First-principles data

crystal & symmetry & system & functional & remark & highest Γ-point phonon frequency [cm-1] & measured \\
\hline
O$_5$SSeTl$_2$ & P1 & on the lattice of Cs2SeSO5 & DFT-HSE06 & without LO-TO splitting & 1106 & - \\
BeS$_4$Zn$_3$ & P-43m & +0.8% uniaxial strain along [001] & DFT-PBEsol & without LO-TO splitting & 506 & - \\
AtBiS & P2$_1$/m & +3% uniaxial strain along [100] & DFT (LDA) & without LO-TO splitting & 248 & - \\
3R-MoSSe & R3m & at 2 GPa & r²SCAN+D3(BJ) & without LO-TO splitting & 447 & MoSSe (Janus 2H-type monolayer, P3m1): highest zone-centre phonon 444 cm⁻¹ (monolayer, 10 K, Raman) \\
LaZn3Al & I4mm & - & DFT-PBEsol & without LO-TO splitting & 299 & - \\
InTe & Fm-3m & - & DFT (LDA) & without LO-TO splitting & 92 & - \\
Hg$_3$Se$_4$Te$_2$Zn$_3$ & Cm & at 0.5 GPa & DFT-PBEsol & without LO-TO splitting & 211 & - \\
LuHBr & R-3m & on the lattice of LuHCl & r²SCAN+D3(BJ) & without LO-TO splitting & 1220 & - \\
Zn4OTe3 & P-43m & -1.5% biaxial strain in the (001) plane & DFT-HSE06 & without LO-TO splitting & 344 & - \\
CaSeTe$_3$Zn$_3$ & R3m & -0.8% biaxial strain in the (0001) plane & DFT-r2SCAN & without LO-TO splitting & 237 & - \\
CaMgSb & I4/mmm & - & PET-OMAD-S (machine-learned potential) & without LO-TO splitting & 246 & - \\
Al$_3$BP$_4$ & Pmm2 & - & DFT-r2SCAN & without LO-TO splitting & 641 & - \\
Cu$_2$HgSSeSiTe$_2$ & Cm & +3.6% shear strain between [001] and [010] & DFT-PBEsol & without LO-TO splitting & 440 & - \\
ordered In$_{0.4}$Al$_{0.6}$Sb & R3m & - & DFT-r2SCAN & without LO-TO splitting & 324 & - \\
CuPF$_6$ (copper(I) hexafluorophosphate) & Fm-3m & - & optB88-vdW & without LO-TO splitting & 726 & - \\
GeS$_2$ (germanium(IV) sulfide) & I4$_1$/amd & - & DFT-PBEsol & without LO-TO splitting & 422 & - \\
cubic AlPt$_3$ & - & -0.8% biaxial strain in the (110) plane & DFT-r2SCAN & without LO-TO splitting & 222 & - \\
AuBrRb$_2$ & Cmcm & on the lattice of Rb2AuCl & WC & without LO-TO splitting & 125 & - \\
AlIn$_2$PSb$_2$ & Cm & - & PET-OMat-S (machine-learned potential) & without LO-TO splitting & 392 & - \\
Cs$_2$O$_8$PbSe$_2$ & R-3m & - & DFT-r2SCAN & without LO-TO splitting & 911 & - \\
CaZn2SnSi & I-4m2 & - & SevenNet-0 (machine-learned potential) & without LO-TO splitting & 211 & - \\
HfMo2VC4 & P4/mmm & - & PET-MAD-S 1.6 (machine-learned potential) & without LO-TO splitting & 709 & - \\
In$_2$S (indium(I) sulfide) & Cmcm & -4.5% biaxial strain in the (001) plane & DFT-HSE06 & without LO-TO splitting & 208 & - \\
AgTi$_4$ & I4/mmm & +1.5% shear strain between [100] and [001] & DFT-PBEsol & without LO-TO splitting & 260 & - \\
HfNbPtS$_6$ & P3m1 & - & rVV10 & without LO-TO splitting & 351 & - \\
Mg2Zn3O5 & R3m & - & DFT-PBEsol & without LO-TO splitting & 631 & - \\
Bi$_2$CaO$_6$Sn & R3 & - & DFT-r2SCAN & without LO-TO splitting & 622 & - \\
CdCrF$_6$In & P312 & - & PET-OMat-S (machine-learned potential) & without LO-TO splitting & 471 & - \\
Br$_6$KNaPb$_2$ & R3 & +2.4% uniaxial strain along [1-100], other dimensions held & DFT-PBEsol & without LO-TO splitting & 142 & - \\
HgPb3Se3Te & R3m & - & DFT-PBEsol & without LO-TO splitting & 166 & - \\
Cl$_5$NbRb$_2$Se & I4mm & at 2 GPa & r²SCAN+D3(BJ) & without LO-TO splitting & 356 & - \\
delafossite CoO$_2$Pd & - & - & DFT-PBEsol & without LO-TO splitting & 687 & highest zone-centre phonon 730 cm⁻¹ (delafossite, single crystal) \\